Calculated properties

Calculations on Mn2Pb3O8 [C2] with PBE+U yield an a-axis lattice constant of 9.430 angstrom, a cell length b of 6.407 angstrom, a unit-cell parameter c of 7.580 angstrom and a β (conventional cell) of 114.0 degrees.
Calculations on NdV6Co6 [P6/mmm] with DFT-PBE yield an a-axis lattice constant of 4.874 angstrom and a unit-cell parameter c of 8.224 angstrom.
Calculations on EuIn2Si2 [P4mm] (uniaxial strain ∥ [001]: +1.2%) with DFT-PBEsol yield an a-axis lattice constant of 4.365 angstrom, a unit-cell parameter c of 7.205 angstrom, a theoretical density of 5.294 g/cc, a mean nearest-neighbour (NN) spacing of 2.800 angstrom, a shortest Si–X distance (X in the first shell) of 2.687 angstrom and a distance from Si to its farthest first-shell neighbor of 3.164 angstrom.
With DFT-PBE, we obtain for Sr3CoC7 [Cmcm] an a-axis lattice constant of 3.758 angstrom, a cell length b of 13.36 angstrom and a unit-cell parameter c of 13.33 angstrom.
With DFT-PBEsol, we obtain for Sc5InN6 [C2/m] (biaxial ε∥ = +3%, (001) plane) an a-axis lattice constant of 16.98 angstrom, a cell length b of 3.283 angstrom, a unit-cell parameter c of 5.453 angstrom, a theoretical density of 4.945 g/cc, a mean nearest-neighbour (NN) spacing of 2.203 angstrom and a shortest Sc–X distance (X in the first shell) of 2.175 angstrom.
With DFT-PBEsol, we obtain for Pt4GeSi [P-6m2] (at 2.5 GPa) an a-axis lattice constant of 4.133 angstrom, a unit-cell parameter c of 5.985 angstrom, a theoretical density of 16.52 g/cc, a mean nearest-neighbour (NN) spacing of 2.525 angstrom and a d_avg (Pt site to first-shell neighbours) of 2.761 angstrom.
Calculations on Mg2CdZnO4 [Pm] (biaxial ε∥ = +0.8%, (001) plane) with DFT-PBEsol yield an a-axis lattice constant of 5.369 angstrom, a cell length b of 3.351 angstrom, a unit-cell parameter c of 5.766 angstrom, a theoretical density of 4.648 g/cc, a mean nearest-neighbour (NN) spacing of 1.996 angstrom and a shortest Zn–X distance (X in the first shell) of 1.964 angstrom.
With PBE+D3(BJ), we obtain for ZrCl4 [P2/c] (uniaxial strain ∥ [010]: -4.5%) an a-axis lattice constant of 6.446 angstrom, a cell length b of 7.074 angstrom, a unit-cell parameter c of 6.284 angstrom, a theoretical density of 2.876 g/cc, a mean nearest-neighbour (NN) spacing of 2.397 angstrom and a shortest Zr–X distance (X in the first shell) of 2.324 angstrom. When ZrCl4 (P2/c) is measured, a = 6.361, b = 7.407, c = 6.256 Å (X-ray diffraction, on the paper's own axes). When unstrained ZrCl4 (monoclinic, P2/c) is measured, the density is 2.803 g/cm³ (288 K).
With DFT-PBEsol, we obtain for Ti5NbN6 [C2/m] (biaxial ε∥ = +3%, (001) plane) an a-axis lattice constant of 10.23 angstrom, a cell length b of 3.085 angstrom, a unit-cell parameter c of 8.437 angstrom, a theoretical density of 5.812 g/cc, a mean nearest-neighbour (NN) spacing of 2.098 angstrom and a shortest Nb–X distance (X in the first shell) of 2.153 angstrom.
With DFT-PBE, we obtain for Pb2ZrHfO6 [P4mm] an a-axis lattice constant of 4.155 angstrom, a unit-cell parameter c of 8.534 angstrom, a theoretical density of 8.792 g/cc, a mean nearest-neighbour (NN) spacing of 2.153 angstrom, a shortest O–X distance (X in the first shell) of 1.979 angstrom and a distance from O to its farthest first-shell neighbor of 2.253 angstrom.
Calculations on Fe4NiB2As [I4/mcm] with DFT-PBE yield an a-axis lattice constant of 5.492 angstrom and a unit-cell parameter c of 10.61 angstrom.
Calculations on TaMoS2Se2 [P-6m2] (uniaxial strain ∥ [1-100]: +3%) with PBE+D3(BJ) yield an a-axis lattice constant of 3.358 angstrom, a unit-cell parameter c of 12.27 angstrom, a theoretical density of 7.047 g/cc, a mean nearest-neighbour (NN) spacing of 2.497 angstrom, a shortest Mo–X distance (X in the first shell) of 2.528 angstrom and a distance from Mo to its farthest first-shell neighbor of 2.552 angstrom.
Calculations on LiNiAs2O7 [P2_1] with PBE+U yield an a-axis lattice constant of 4.957 angstrom, a cell length b of 8.262 angstrom, a unit-cell parameter c of 7.415 angstrom and a β (conventional cell) of 109.3 degrees.
With PBE+D3(BJ), we obtain for CaHfO2I2 [P4mm] (at 2 gigapascals) an a-axis lattice constant of 3.758 angstrom, a unit-cell parameter c of 8.800 angstrom, a theoretical density of 6.740 g/cc, a mean nearest-neighbour (NN) spacing of 2.493 angstrom and an average of the 4 shortest interatomic distances from the Hf site of 2.050 angstrom.
With DFT-PBEsol, we obtain for HfTa2TiSi4 [Pmmm] (at 10 gigapascals) an a-axis lattice constant of 3.551 angstrom, a cell length b of 4.427 angstrom, a unit-cell parameter c of 7.456 angstrom, a theoretical density of 9.926 g/cc, a mean nearest-neighbour (NN) spacing of 2.555 angstrom and a shortest Ta–X distance (X in the first shell) of 2.557 angstrom.
Calculations on TiNb3O8 [Immm] (at 16 gigapascals) with DFT-r2SCAN yield an a-axis lattice constant of 5.834 angstrom, a cell length b of 6.595 angstrom, a unit-cell parameter c of 6.750 angstrom, a theoretical density of 5.813 g/cc, a mean nearest-neighbour (NN) spacing of 1.936 angstrom and a shortest Nb–X distance (X in the first shell) of 1.959 angstrom.
With DFT-PBEsol, we obtain for W3MoO12 [I4mm] (at 6 GPa) an a-axis lattice constant of 7.434 angstrom, a unit-cell parameter c of 7.775 angstrom, a theoretical density of 6.488 g/cc and a mean nearest-neighbour (NN) spacing of 1.806 angstrom.
With DFT-PBEsol, we obtain for B1 CsCl (uniaxial strain ∥ [111]: -0.5%) an a-axis lattice constant of 6.898 angstrom, a theoretical density of 3.408 g/cc, a mean nearest-neighbour (NN) spacing of 3.449 angstrom, a shortest Cs–X distance (X in the first shell) of 3.449 angstrom, a distance from Cs to its farthest first-shell neighbor of 3.449 angstrom and an average strain perpendicular to the loading direction of 0.192 %. In experiments on unstrained CsCl (halite type, Fm-3m), the density is 3.23 g/cm³ (high-temperature phase). In experiments on unstrained CsCl (rock-salt, Fm-3m), a = 7.034 Å.
With PBE+D3(BJ), we obtain for Sb4SSe3I4 [Pm] an a-axis lattice constant of 8.585 angstrom, a cell length b of 4.095 angstrom, a unit-cell parameter c of 10.32 angstrom, a theoretical density of 5.784 g/cc, a mean nearest-neighbour (NN) spacing of 2.789 angstrom and a β (conventional cell) of 90.42 degrees.
Calculations on CuCrS2 [R3m] with DFT-r2SCAN yield an a-axis lattice constant of 3.512 angstrom, a unit-cell parameter c of 18.34 angstrom, a theoretical density of 4.568 g/cc, a mean nearest-neighbour (NN) spacing of 2.281 angstrom, a shortest S–X distance (X in the first shell) of 2.187 angstrom and a distance from S to its farthest first-shell neighbor of 2.495 angstrom. When it is measured, a = 3.482, c = 18.686 Å (diffraction).
Calculations on FeVO3 [R3c] (biaxial ε∥ = -1.5%, (0001) plane) with DFT-r2SCAN yield an a-axis lattice constant of 4.973 angstrom, a unit-cell parameter c of 13.78 angstrom, a theoretical density of 5.224 g/cc, a mean nearest-neighbour (NN) spacing of 1.934 angstrom, a shortest Fe–X distance (X in the first shell) of 1.978 angstrom and a distance from Fe to its farthest first-shell neighbor of 2.138 angstrom.
Calculations on Ca5OSe4 [I4/mmm] with DFT-PBEsol yield an a-axis lattice constant of 4.072 angstrom, a unit-cell parameter c of 28.15 angstrom, a theoretical density of 3.786 g/cc and a mean nearest-neighbour (NN) spacing of 2.676 angstrom.
With DFT-PBEsol, we obtain for MgCd2ZnO4 [P3m1] (biaxial ε∥ = -3%, (0001) plane) an a-axis lattice constant of 3.294 angstrom, a unit-cell parameter c of 11.53 angstrom, a theoretical density of 5.801 g/cc, a mean nearest-neighbour (NN) spacing of 2.030 angstrom, a shortest O–X distance (X in the first shell) of 1.930 angstrom and a distance from O to its farthest first-shell neighbor of 2.186 angstrom.
With DFT-r2SCAN, we obtain for Zr3Ge3N8 [R3] (biaxial ε∥ = +2%, (0001) plane) an a-axis lattice constant of 9.693 angstrom, a unit-cell parameter c of 6.803 angstrom, a theoretical density of 5.433 g/cc, a mean nearest-neighbour (NN) spacing of 1.895 angstrom, a shortest Zr–X distance (X in the first shell) of 2.010 angstrom and a distance from Zr to its farthest first-shell neighbor of 2.180 angstrom.
With DFT-PBE, we obtain for B2 FeRh [Pm-3m] an a-axis lattice constant of 3.006 angstrom, a theoretical density of 9.708 g/cc and a mean nearest-neighbour (NN) spacing of 2.603 angstrom. Experiment gives it a = 2.997 Å (CsCl, ferromagnetic phase, above about 350 K).
Calculations on W2MnB2 [P4/mbm] with DFT-PBEsol yield an a-axis lattice constant of 5.743 angstrom, a unit-cell parameter c of 3.156 angstrom, a theoretical density of 14.17 g/cc and a mean nearest-neighbour (NN) spacing of 2.131 angstrom. In the lab, W2MnB2 (P4/mbm) shows a = 5.786, c = 3.16 Å (diffraction).
Calculations on Na2H2OTe [Pm] with DFT-PBEsol yield an a-axis lattice constant of 4.539 angstrom, a cell length b of 4.682 angstrom, a unit-cell parameter c of 4.989 angstrom, a theoretical density of 3.000 g/cc, a mean nearest-neighbour (NN) spacing of 1.666 angstrom and a β (conventional cell) of 90.28 degrees.
With DFT-PBEsol, we obtain for Co2PtNiSi4 [Pm] (at 3 gigapascals) an a-axis lattice constant of 5.163 angstrom, a cell length b of 3.297 angstrom, a unit-cell parameter c of 5.773 angstrom, a theoretical density of 8.177 g/cc, a mean nearest-neighbour (NN) spacing of 2.279 angstrom and a shortest Si–X distance (X in the first shell) of 2.218 angstrom.
With DFT-PBE, we obtain for Mg5ZnO6 [C2/m] (biaxial ε∥ = -3%, (001) plane) an a-axis lattice constant of 12.74 angstrom, a cell length b of 2.926 angstrom, a unit-cell parameter c of 6.113 angstrom, a theoretical density of 4.231 g/cc, a mean nearest-neighbour (NN) spacing of 2.066 angstrom and a shortest Mg–X distance (X in the first shell) of 2.060 angstrom.
Calculations on CdMn2Te3 [P3m1] (+1% uniaxial strain along [0001]) with DFT-PBE yield an a-axis lattice constant of 4.174 angstrom, a unit-cell parameter c of 20.36 angstrom, a theoretical density of 6.544 g/cc, a mean nearest-neighbour (NN) spacing of 2.925 angstrom, a shortest Cd–X distance (X in the first shell) of 3.030 angstrom and a distance from Cd to its farthest first-shell neighbor of 3.093 angstrom.
With rev-vdW-DF2, we obtain for PtPdSe2S2 [P21] (-1.5% uniaxial strain along [100]) an a-axis lattice constant of 5.544 angstrom, a cell length b of 7.899 angstrom, a unit-cell parameter c of 5.743 angstrom, a theoretical density of 6.913 g/cc, a mean nearest-neighbour (NN) spacing of 2.306 angstrom and a shortest Pd–X distance (X in the first shell) of 2.345 angstrom.
Calculations on Sc2InGaN4 [P3m1] (ordered, space group P3m1, 20% unlike pairs) with DFT-PBE yield an a-axis lattice constant of 3.473 angstrom, a unit-cell parameter c of 10.92 angstrom, a theoretical density of 4.811 g/cc and a mean nearest-neighbour (NN) spacing of 2.066 angstrom.